Computed values

## Sr5Al9 in R-3m, no. 166
GGA-PBE results
cell length a: 5.866 Å
lattice parameter c: 35.72 Å
volumetric mass density: 3.187 g cm⁻³
average nearest-neighbor distance: 2.979 Å
shortest Al–neighbor distance in the first coordination shell: 2.715 Å
longest Al–neighbour distance in the first coordination sphere: 3.447 Å
experiment: a = 5.881, c = 35.71 Å (diffraction)

## In2PN in P3m1, no. 156
GGA-PBE results
cell length a: 3.873 Å
lattice parameter c: 6.437 Å
volumetric mass density: 5.454 g cm⁻³
average nearest-neighbor distance: 2.292 Å
shortest P–neighbor distance in the first coordination shell: 2.483 Å
longest P–neighbour distance in the first coordination sphere: 2.580 Å

## ordered Sn0.25Si0.25Ge0.5 in P-4m2, no. 115
GGA-PBE results
cell length a: 4.162 Å
lattice parameter c: 5.935 Å
volumetric mass density: 4.718 g cm⁻³
average nearest-neighbor distance: 2.517 Å

## ordered Zr0.5Hf0.5N in Pmmn, no. 59, under uniaxial strain of -2.25% in the [010] direction
GGA-PBE results
cell length a: 3.184 Å
b-axis length: 5.345 Å
lattice parameter c: 5.520 Å
volumetric mass density: 10.52 g cm⁻³
average nearest-neighbor distance: 2.257 Å
shortest Zr–neighbor distance in the first coordination shell: 2.292 Å

## NaZn2 in Fd-3m, no. 227, P = 2.5 GPa
GGA-PBEsol results
cell length a: 7.425 Å
volumetric mass density: 4.990 g cm⁻³
average nearest-neighbor distance: 2.776 Å
mean distance between the zinc site and the 6 closest atoms: 2.625 Å

## CuAu-ordered GaP0.5As0.5 in P-4m2, no. 115
GGA-PBEsol results
cell length a: 3.923 Å
lattice parameter c: 5.545 Å
volumetric mass density: 4.775 g cm⁻³
average nearest-neighbor distance: 2.388 Å
shortest Ga–neighbor distance in the first coordination shell: 2.373 Å
longest Ga–neighbour distance in the first coordination sphere: 2.431 Å

## Mg2EuCo9 in P6_3/mmc, no. 194
PBE+U results
cell length a: 4.941 Å
lattice parameter c: 15.67 Å

## GaAlAsSb in P3m1, -1.6% uniaxial strain along [0001]
GGA-PBE results
cell length a: 4.223 Å
lattice parameter c: 6.839 Å
volumetric mass density: 4.613 g cm⁻³
average nearest-neighbor distance: 2.533 Å
shortest Sb–neighbor distance in the first coordination shell: 2.622 Å
longest Sb–neighbour distance in the first coordination sphere: 2.677 Å

## Au5Sn in R32
r²SCAN results
cell length a: 5.149 Å
lattice parameter c: 14.44 Å
volumetric mass density: 16.58 g cm⁻³
average nearest-neighbor distance: 2.933 Å
shortest Au–neighbor distance in the first coordination shell: 2.927 Å
longest Au–neighbour distance in the first coordination sphere: 2.996 Å
experiment: a = 5.092, c = 14.333 Å (diffraction), density = 16300 kg/m³ (ζ')

## HfZrTiGeO8 in I-4, no. 82, under uniaxial strain of +0.75% in the [001] direction
GGA-PBEsol results
cell length a: 4.899 Å
lattice parameter c: 10.51 Å
volumetric mass density: 6.826 g cm⁻³
average nearest-neighbor distance: 1.874 Å
shortest Ti–neighbor distance in the first coordination shell: 1.857 Å
longest Ti–neighbour distance in the first coordination sphere: 1.857 Å

## Ge2Sc2Te5 in P-3m1, no. 164
rev-vdW-DF2 results
cell length a: 4.170 Å
lattice parameter c: 17.05 Å
volumetric mass density: 5.646 g cm⁻³
average nearest-neighbor distance: 2.917 Å

## Pb3SnTi2O9 in P4mm, no. 99, -1% isotropic strain within the (001) plane
GGA-PBEsol results
cell length a: 3.903 Å
lattice parameter c: 12.83 Å
volumetric mass density: 8.327 g cm⁻³
average nearest-neighbor distance: 2.037 Å
shortest O–neighbor distance in the first coordination shell: 1.774 Å
longest O–neighbour distance in the first coordination sphere: 2.358 Å

## B20 CoSi in P213, at 4 GPa
r²SCAN results
cell length a: 4.360 Å
volumetric mass density: 6.972 g cm⁻³
average nearest-neighbor distance: 2.284 Å
shortest Co–neighbor distance in the first coordination shell: 2.284 Å
longest Co–neighbour distance in the first coordination sphere: 2.683 Å
relative change in volume ΔV/V_0: -1.548 %
experiment: CoSi (B20, P213) at ambient pressure: a = 4.444 Å; CoSi (FeSi type, P213) at ambient pressure: density = 6.571 g/cm³ (X-ray)

## CsW2O6 in Fd-3m
GGA-PBE results
cell length a: 10.45 Å
volumetric mass density: 6.955 g cm⁻³
average nearest-neighbor distance: 2.098 Å
shortest Cs–neighbor distance in the first coordination shell: 3.296 Å
longest Cs–neighbour distance in the first coordination sphere: 3.296 Å
experiment: a = 10.321 Å (single crystal, 250 K, synchrotron single-crystal X-ray diffraction)

## ScCrH2 in Pmmm, no. 47, under uniaxial strain of +1% in the [001] direction
GGA-PBEsol results
cell length a: 2.968 Å
b-axis length: 3.167 Å
lattice parameter c: 4.275 Å
volumetric mass density: 4.091 g cm⁻³
average nearest-neighbor distance: 1.814 Å
shortest H–neighbor distance in the first coordination shell: 1.758 Å

## wurtzite GaN in P63mc, -1.5% biaxial strain in the (11-20) plane
GGA-PBEsol results
cell length a: 3.155 Å
lattice parameter c: 5.108 Å
volumetric mass density: 6.235 g cm⁻³
average nearest-neighbor distance: 1.931 Å
shortest Ga–neighbor distance in the first coordination shell: 1.931 Å
longest Ga–neighbour distance in the first coordination sphere: 1.937 Å
experiment: unstrained GaN (P63mc): density = 6.15 g/cm³ (298 K); unstrained GaN (wurtzite, P63mc): a = 3.189, c = 5.186 Å (298 K)

## Ti3NbN4 in R-3m, no. 166, +4.5% isotropic strain within the (0001) plane
GGA-PBEsol results
cell length a: 3.130 Å
lattice parameter c: 57.14 Å
volumetric mass density: 6.013 g cm⁻³
average nearest-neighbor distance: 2.154 Å
shortest Nb–neighbor distance in the first coordination shell: 2.202 Å
longest Nb–neighbour distance in the first coordination sphere: 2.207 Å

## TiSi3O8 in R3m
GGA-PBEsol results
cell length a: 5.380 Å
lattice parameter c: 26.95 Å
volumetric mass density: 1.918 g cm⁻³
average nearest-neighbor distance: 1.630 Å

## RbZn4As3 in P4/mmm, +1.6% uniaxial strain along [110]
GGA-PBEsol results
cell length a: 4.144 Å
lattice parameter c: 10.19 Å
volumetric mass density: 5.429 g cm⁻³
average nearest-neighbor distance: 2.642 Å
shortest Zn–neighbor distance in the first coordination shell: 2.489 Å
longest Zn–neighbour distance in the first coordination sphere: 3.215 Å
experiment: unstrained RbZn4As3 (P4/mmm): a = 4.171, c = 10.355 Å (200 K, diffraction)

## SrFe2P4O14 in P-1, spins ferromagnetic
GGA-PBE results
cell length a: 4.889 Å
b-axis length: 7.196 Å
lattice parameter c: 8.034 Å
volumetric mass density: 3.361 g cm⁻³
average nearest-neighbor distance: 1.625 Å
experiment: SrFe2P4O14 (P-1): a = 4.795, b = 7.108, c = 7.83 Å (diffraction, on the paper's own axes)

## TiCrAlC in P3m1, at 4 GPa
GGA-PBEsol results
cell length a: 2.898 Å
lattice parameter c: 26.03 Å
volumetric mass density: 4.871 g cm⁻³
average nearest-neighbor distance: 2.162 Å
shortest Al–neighbor distance in the first coordination shell: 2.632 Å
longest Al–neighbour distance in the first coordination sphere: 2.898 Å

## Pb2SnNb3O9 in P4/mmm, no. 123
GGA-PBEsol results
cell length a: 4.032 Å
lattice parameter c: 12.09 Å
volumetric mass density: 8.075 g cm⁻³
average nearest-neighbor distance: 2.179 Å
shortest Nb–neighbor distance in the first coordination shell: 2.006 Å
longest Nb–neighbour distance in the first coordination sphere: 2.024 Å

## Zr2AgC in P6_3/mmc, no. 194
GGA-PBEsol results
cell length a: 3.259 Å
lattice parameter c: 14.63 Å
volumetric mass density: 7.462 g cm⁻³
average nearest-neighbor distance: 2.464 Å
shortest C–neighbor distance in the first coordination shell: 2.273 Å
longest C–neighbour distance in the first coordination sphere: 2.273 Å

## Ba2Hf2O5S in I4/mmm, no. 139
GGA-PBE results
cell length a: 5.954 Å
lattice parameter c: 9.267 Å
volumetric mass density: 7.518 g cm⁻³
average nearest-neighbor distance: 2.327 Å
shortest O–neighbor distance in the first coordination shell: 2.113 Å
longest O–neighbour distance in the first coordination sphere: 2.132 Å

## IrPdNi2Si2Ge2 in Pm, +1.5% biaxial strain in the (001) plane
GGA-PBEsol results
cell length a: 5.407 Å
b-axis length: 3.509 Å
lattice parameter c: 5.897 Å
volumetric mass density: 9.163 g cm⁻³
average nearest-neighbor distance: 2.357 Å
shortest Si–neighbor distance in the first coordination shell: 2.297 Å

## ordered Ge0.5Si2.5N4 in R-3m, no. 166, +2.4% isotropic strain within the (0001) plane
GGA-PBE results
cell length a: 5.695 Å
lattice parameter c: 13.62 Å
volumetric mass density: 4.236 g cm⁻³
average nearest-neighbor distance: 1.855 Å
shortest Ge–neighbor distance in the first coordination shell: 1.988 Å
longest Ge–neighbour distance in the first coordination sphere: 1.988 Å

## Ga2AlPAs2 in P3m1, no. 156, under uniaxial strain of +1.2% in the [0001] direction
GGA-PBE results
cell length a: 3.996 Å
lattice parameter c: 9.917 Å
volumetric mass density: 4.204 g cm⁻³
average nearest-neighbor distance: 2.439 Å
shortest As–neighbor distance in the first coordination shell: 2.463 Å
longest As–neighbour distance in the first coordination sphere: 2.502 Å

## ordered MoS0.75Te1.25 in Pm, no. 6, +3% isotropic strain within the (001) plane
PBE+D3(BJ) results
cell length a: 6.263 Å
b-axis length: 3.437 Å
lattice parameter c: 12.44 Å
volumetric mass density: 6.938 g cm⁻³
average nearest-neighbor distance: 2.572 Å
shortest Te–neighbor distance in the first coordination shell: 2.695 Å

## GaBN2 in P3m1, no. 156
r²SCAN+rVV10 results
cell length a: 2.867 Å
lattice parameter c: 7.150 Å
volumetric mass density: 3.542 g cm⁻³
average nearest-neighbor distance: 1.690 Å

## ordered GeS0.5Se0.25Te0.25 in Pm, no. 6
rev-vdW-DF2 results
cell length a: 4.468 Å
b-axis length: 3.865 Å
lattice parameter c: 10.89 Å
volumetric mass density: 4.955 g cm⁻³
average nearest-neighbor distance: 2.532 Å
interaxial angle β in the conventional cell: 90.05 degrees

## tetragonal PbTiO3
GGA-PBE results
cell length a: 3.842 Å
lattice parameter c: 4.761 Å
volumetric mass density: 7.162 g cm⁻³
average nearest-neighbor distance: 1.993 Å
shortest distance between lead and a neighbouring atom: 2.488 Å
experiment: a = 3.9 Å (tetragonal perovskite, ceramic, 300 K, powder XRD), density = 7.9 g/cm³ (single crystal)

## Ag6ZnSn in Pmm2, no. 25, -1.2% isotropic strain within the (100) plane
GGA-PBEsol results
cell length a: 4.723 Å
b-axis length: 5.758 Å
lattice parameter c: 4.951 Å
volumetric mass density: 10.25 g cm⁻³
average nearest-neighbor distance: 2.816 Å
shortest Ag–neighbor distance in the first coordination shell: 2.793 Å